Simulation summary

With DFT-HSE06, we obtain for wurtzite-derived Mg2PN3 ((100) plane strained biaxially by -1.2%) a theoretical direct gap Eg,dir of 5.855 eV, a mh* (harmonic average over directions) of 1.083 mₑ, an E_strained − E_unstrained of 3.066 meV/atom and an average of the two in-plane principal stresses (tension taken as positive) of -3.675 GPa.

With rVV10, we obtain for C5H5BrClN [Pca21] (at 0.5 GPa) a theoretical direct gap Eg,dir of 2.647 eV.

Calculations on triclinic AgAu3O4 [No. 2] (P-1 ordering, 57% unlike pairs) with SOGGA (remark: doubtful: it includes the strain energy of another functional's geometry) yield an E − E(P-1 order, 46% unlike pairs) of -1.825 meV/atom.

Calculations on ScBiSeTe2 [R-3m] with rev-vdW-DF2 yield a density of states N(E) averaged over approximately EF ± 0.2 eV of 0.097 states/eV per atom.

Calculations on tetragonal Zn3SnSe2Te2 [No. 123] with DFT-PBEsol yield a ΔHf of -0.21 eV/atom.

Calculations on Ac2O3 [P-3m1] (-1% biaxial strain in the (0001) plane) with OFR2 yield an E_strained − E_unstrained of 2.588 meV/atom and an average of the two in-plane principal stresses (tension taken as positive) of -2.226 GPa.

With rev-vdW-DF2, we obtain for orthorhombic zirconium triselenide [No. 63] (at 1 GPa) a volume per atom of 23.5 Å³/atom. In experiments on ZrSe3 (P21/m) at ambient pressure, the volume is 23.89 Å³/atom (diffraction).

Calculations on Rh4Co4Hg4Al3Ga [P-43m] (at 3 GPa) with DFT-PBEsol (remark: doubtful: the average over energy may be far from the value at the Fermi level itself, and can even change the other way) yield a density of states N(E) averaged over approximately EF ± 0.4 eV of 0.857 states/eV per atom.

Calculations on trigonal ScBiH2ClI3 [No. 156] with r2SCANh yield a theoretical direct gap Eg,dir of 1.895 eV.

With DFT-HSE06, we obtain for tetragonal LiLuCl4 [No. 88] ((100) plane strained biaxially by -1.2%) a theoretical direct gap Eg,dir of 6.225 eV.

Calculations on rhombohedral nickel carbide with SevenNet-l3i5 (machine-learned potential) yield a ΔHf of 0.00 eV/atom. In the lab, Ni3C (hexagonal, R-3c) shows a formation enthalpy of 36 kJ/mol, or 0.0933 eV/atom (298 K).

With DFT-r2SCAN, we obtain for trigonal CdSnZnSe3 [No. 156] a ΔHf of -0.51 eV/atom.

Calculations on monoclinic Ti4CoNiAl5 [No. 6] with DFT-r2SCAN yield a density of states N(E) averaged over approximately EF ± 0.4 eV of 0.553 states/eV per atom.

Calculations on trigonal Li2V2Se3S [No. 156] with DFT-PBEsol yield a ΔHf of -1.04 eV/atom.

Calculations on rhombohedral Co3Sn4 [No. 166] with SevenNet-l3i5 (machine-learned potential) yield an elastic constant C44 of 19.37 GPa, a Poisson's ratio νH in the Hill approximation of 0.406, a longitudinal wave velocity of the polycrystalline aggregate of 3.786 km/s, a speed of sound (shear waves, polycrystal) of 1.506 km/s and a Debye temperature (elastic) of 195.1 K.

With rVV10, we obtain for triclinic PdTe2Br6 [No. 2] (at 8 GPa) an electron effective mass m* of 0.37 mₑ.